Simulation summary

We ran PBEsol on K2PdBr4 (space group P4/mmm) (+3% uniaxial strain along [001], other dimensions held) and found that its calculated band gap Eg is 1.2 eV. In the lab, unstrained K2PdBr4 (P4/mmm) shows an optical gap of 1.82 eV (single crystal, 8 K, optical absorption).